Computed values

| crystal | symmetry | system | functional | remark | calculated minimum direct energy gap [eV] | experiment |
|---|---|---|---|---|---|---|
| rhombohedral ordered PbS0.6Se0.4 | R-3m | (11-20) face, t_film = 8.5 Å | r2SCAN | - | 1.564 | - |
| zinc-blende CdTe | - | (1 1 0) face, t_film = 11.5 Å | HSE06@PBE | - | 2.014 | bulk CdTe (F-43m): band gap = 1.44 eV |
| monoclinic In2Si2O7 | C2/m | (1 1 0) face, t_film = 15.6 Å | HSE06@PBE | - | 4.324 | - |
| zinc-blende ZnTe | - | (1 1 0) face, t_film = 19.3 Å | PBE+D3(BJ) | - | 1.596 | bulk ZnTe (zincblende, F-43m): band gap = 2.3 eV |
| orthorhombic ordered W0.5Mo0.5Se2 | Pmmn | sheet, 1 layer thick | PBE0@PBE | - | 2.699 | bulk W0.5Mo0.5Se2 (alloy, P63/mmc): smallest direct gap = 1.6 eV (80 K, reflectance) |
| SrBiS2F | P4/nmm | sheet, 1 layer | HSE06@PBE | - | 1.284 | SrBiS2F (P4/nmm): optical gap = 1.07 eV (at an unstated temperature, by optical absorption, on a powder) |
| monoclinic ordered NaCl0.6Br0.4 | C2/m | - | HSE06@PBE | - | 5.772 | - |
| tetragonal SnO2 | I-42d | (1 1 0) face, t_film = 6.2 Å | HSE06@PBE | - | 3.158 | bulk SnO2 (rutile, P42/mnm): band gap = 3.5 eV |
| antifluorite Rb2S | Fm-3m | (1 1 1) face, t_film = 18.1 Å | HSE06@PBE | - | 2.863 | - |
| CaMg2Bi2 | - | (11-20) film, with a thickness of about 10 Å | revTPSS | - | 0.770 | - |
| monoclinic ZnPS3 | C2/m | - | r2SCAN+D3(BJ) | - | 2.784 | - |
| tetragonal Pb4CdTe5 | I4/m | (1 1 0) face, t_film = 7.1 Å | HSE06 | - | 1.563 | - |
| AgInTe2 | I-42d | (110) surface, 9.1 Å film | r2SCAN | - | 1.403 | bulk AgInTe2 (I-42d): smallest direct gap = 1.12 eV (300 K, absorption) |
| hexagonal Na3Bi | P63/mmc | - | HSE06 | - | 0.241 | Na3Bi (6-layer polytype, P63/mmc): band gap = 0.07 eV (film, 3 layers, 4.5 K, scanning tunnelling spectroscopy) |
| PbBr2 | R-3m | sheet, 5 layers | LDA (VWN) | - | 2.336 | bulk PbBr2 (Pnma): optical gap = 3.93 eV (8 K, two-photon excitation spectroscopy) |
| Sc4YN5 | C2/m | (100) surface, 14.1 Å film | r2SCAN | - | 0.582 | - |
| MgCdSSe | P3m1 | (11-20) surface, 12.5 Å film | HSE06@PBE | - | 3.081 | - |
| GaPSe4 | I-4 | (100) surface, 12.0 Å film | SCAN | - | 1.690 | - |
| trigonal ordered CdS0.5Se0.5 | P3m1 | - | HSE06@PBE | - | 1.463 | - |
| zinc-blende InP | F-43m | (110) surface, 4.2 Å film | vdW-DF2 | - | 1.958 | bulk InP (sphalerite, F-43m): band gap = 1.35 eV (at Γ) |
| wolframite-type ScTaO4 | - | (0 1 0) face, t_film = 17.0 Å | WC | - | 4.003 | - |
| scheelite-type HfSiO4 | I41/a | (0 0 1) face, t_film = 10.5 Å | HSE06@PBE | - | 6.655 | - |
| Ge3Si | R3m | (11-20) surface, 6.0 Å film, hydrogen-capped | HSE06@PBE | - | 2.100 | - |
| antifluorite Mg2Pb | - | (1 1 0) face, t_film = 19.6 Å | r2SCAN | doubtful: the gap is so narrow that the bands may be crossed or inverted | 0.042 | - |